formula & space group & system & functional & remark & result & experimental value \\
\hline
InTaO4 & #65 & [010], [100] shear strain component = +4.5% & r²SCAN+D3(BJ)-ATM & without LO-TO splitting & ω_max(Γ) 815 cm-1 & unstrained InTaO4 (P2/c): highest zone-centre phonon 829 cm⁻¹ (powder, Raman scattering) \\
CaMg2P2O8 & P-3 & - & optB88-vdW & - & volume 13 Å3/atom & - \\
SnGeSi & #164 & - & LDA & - & volume 25 Å3/atom & - \\
cubic CaZrO3 & - & - & HISS & - & computed minimum direct energy gap 6.274 eV & - \\
BaLa2ZnO5 & I4/mcm & - & r²SCAN+D3(BJ)-ATM & - & volume 15 Å3/atom & volume 15.37 Å³/atom (diffraction) \\
CaEuSn4 & #10 & - & HISS & doubtful: it relaxed to a cell whose proportions differ from the given one's by over 8% & volume 31 Å3/atom & - \\
Mg2FeH6 & #225 & at a pressure of 10 GPa & r2SCAN & - & me* 0.93 m_0 & - \\
Cd2HgZn3O6 & #156 & - & PBEsol & - & volume 14 Å3/atom & - \\
RuSi & #71 & - & HISS & without LO-TO splitting & ω_max(Γ) 520 cm-1 & - \\
SrMgCd2Zn2 & #164 & - & r2SCAN & - & density of states N(E) averaged over approximately EF ± 0.2 eV 0.404 states/eV per atom; intraband plasma frequency ωp (isotropic average) 5.623 eV; ωp (basal plane) 6.592 eV; ωp ∥ c 2.822 eV; bulk resistivity × MFP, directional mean 14.01 10⁻¹⁶ Ω m²; product of resistivity and electron mean free path in the ab plane 10.79 10⁻¹⁶ Ω m² & - \\
MgInAlO4 & #74 & - & LDA & - & computed minimum direct energy gap 2.666 eV & - \\
La2Y2BiSb & #74 & - & r²SCAN+SOC & - & volume 32 Å3/atom & - \\
Sn2OBr2 & #12 & - & r²SCAN+rVV10 & - & ρ 4.664 g cm⁻³; average nearest-neighbor distance 2.373 Å; unit-cell edge length a 10.71 Å; b-axis lattice constant 9.532 Å; lattice parameter c 6.200 Å; β (conventional cell) 111.5 deg & - \\
Cd4LaY & F-43m & - & LDA & - & computed Eg 0.0 eV & - \\
CaCdSe2 & #123 & - & MACE-MPA-0 (machine-learned potential) & - & shear modulus (VRH average) 26.25 GPa; Young's modulus (Voigt–Reuss–Hill average) 67.12 GPa; elastic stiffness constant C11 90.12 GPa; elastic stiffness constant C12 36.40 GPa; elastic stiffness constant C13 29.23 GPa; elastic stiffness constant C33 85.08 GPa & - \\
Ge2BiInSe5 & Cm & - & PET-OMat-S (machine-learned potential) & - & volume 27 Å3/atom & - \\
RbMg4P2Bi & #166 & - & PBEsol & - & Debye characteristic temperature from elastic data 283.7 K & - \\
AuAgIn4 & #123 & - & PBEsol & - & volume 23 Å3/atom & - \\
Be3MgS3Se & #156 & - & HSE06 & - & volume 17 Å3/atom & - \\
RbZn2BO3Cl2 & #155 & - & DD-RSH-CAM+SOC & - & computed minimum direct energy gap 8.678 eV & - \\
LiAlSe2 & #164 & - & DD-r²SCANH & - & computed Eg 3.0 eV & LiAlSe2 (Pna21): band gap 3.6 eV (powder, optical band gap) \\
LuCoH6 & R-3m & on the lattice of LaCoH6 & PBEsol & without LO-TO splitting & ω_max(Γ) 1916 cm-1 & - \\
Cs2GeCl5Br & #107 & [110] axis strained uniaxially by +0.8% & HISS & - & lowest optical-branch frequency at the BZ center (negative for an imaginary mode) 41.54 cm-1 & - \\
InB5P6 & #146 & - & GFN1-xTB (tight binding) & - & bulk modulus 126 GPa & - \\